Calculated properties

Within r2SCAN, orthorhombic Hf3Pt3CuInSn2(1 1 2) surface [Imm2, no. 44] is found to have a surface formation energy of 1.84 J/m².

orthorhombic PbZrO3 [Pbam, no. 55] was studied in r2SCAN, where its ΔEf equals -2.71 eV per atom.

Within r2SCAN, tetragonal ZrFe4P2 [P42/mnm, no. 136] is found to have a ΔEf of -0.62 eV per atom.

Within HSEsol, tetragonal Cs16Ag8Bi7IBr48 [I4/m, no. 87] is found to have a cell volume per atom of 35.1 A^3/atom.

Within r2SCANh, Be15PtSe16 [C2/m] is found to have a ΔEf of -0.42 eV per atom.

Within r2SCAN, orthorhombic Zr6O11(0 1 0) surface [Pmm2, no. 25] is found to have a surface formation energy of 1.59 J/m².

Within r2SCAN, baddeleyite (ZrO2) is found to have an elongation of the Wulff polyhedron of 1.05, a particle flatness (Wulff model) of 1.12, a fractional area of the dominant set of symmetry-equivalent faces on the Wulff polyhedron of 47 %, a Wulff-averaged surface energy of 1.29 J/m², a nanoparticle formation energy (size 5 nm) of -3.614 eV per atom and a Wadell sphericity of the Wulff polyhedron of 0.89. Experiment gives it a mean surface energy of 2.9 J/m² (monoclinic, surface enthalpy, hydrated surface, averaged over facets, calorimetry on nanoparticles).

Within r2SCAN+rVV10, monoclinic LiCuSiS3 [Cc, no. 9] is found to have a D_calc of 2.98 g/cm^3, a ΔE vs. competing phases of 4 meV per atom and an E_coh of 4.18 eV per atom.

Within r2SCAN, the (0001) face of brizziite (NaSbO3) is found to have an ionisation energy of 5.63 eV.

Within HSEsol, LiCaY3GeS4 [Cm] is found to have a ΔEf of -1.93 eV per atom.

orthorhombic CaRhO3 [Pbam, no. 55] was studied in r2SCAN (remark: the magnetic order is undecided), where its net magnetization equals 0.20 Bohr magnetons per atom.

tetragonal Na8Ag3Cd [P422, no. 89] was studied in PBEsol, where its net magnetization equals 0.00 Bohr magnetons per atom.

monoclinic ThTi2O6 [C2/c, no. 15] was studied in r2SCAN, where its D_calc equals 6.43 g/cm^3 and its E_coh equals 7.21 eV per atom. When it is measured, the density is 6.462 g/cm³ (α, single crystal, from lattice constants, X-ray).

Ag2InO2 [R-3m] was studied in r2SCAN, where its cell volume per atom equals 14.2 A^3/atom.

Within r2SCAN+rVV10, Mg27Te23S4 [F-43m] is found to have a ΔEf of -1.09 eV per atom.

orthorhombic BaLa2BC2O [Cmcm, no. 63] was studied in r2SCAN, where its net magnetization equals 0.00 Bohr magnetons per atom.

orthorhombic Cu9Al [Amm2, no. 38] was studied in r2SCAN, where its cell volume per atom equals 11.7 A^3/atom.

Within r2SCAN, rhombohedral ordered Ge0.5Si0.5Te [R3m, no. 160] is found to have a ΔEf of 0.12 eV per atom.

hexagonal MgWN2 [P-6m2, no. 187] was studied in r2SCAN, where its shear modulus equals 168 GPa and its modulus of elasticity in tension equals 419 GPa.

Sc4N3Br [P3m1] was studied in r2SCAN, where its cell volume per atom equals 13.6 A^3/atom.

Within r2SCAN0, tetragonal Ca15CuO16 [I-4m2, no. 119] is found to have a ΔEf of -2.58 eV per atom.

orthorhombic CaZrO3 was studied in a fit to the RPA's screening (on r2SCAN's bands), where its range-separation parameter μ equals 1.42 Å⁻¹.

rhombohedral ordered In1.5Al0.5O3(0001) surface [R3, no. 146] was studied in r2SCAN, where its surface formation energy equals 1.44 J/m².

trigonal NiPt [P-3m1, no. 164] was studied in r2SCAN (remark: the magnetic order is undecided), where its max. atomic moment equals 0.99 Bohr magnetons, its saturation magnetisation μ_0M_s equals 0.00 T, its unsigned degree of spin polarisation at EF equals 0.00 % and its E(lowest non-FM order) − E(FM) equals -1 meV per magnetic atom. As measured, Ni0.5Pt0.5 (alloy, Fm-3m) has an ordered moment of 0.28 μB (for Ni, magnetic diffuse neutron scattering) and a saturation moment per atom of 0.22 μB (average moment per atom).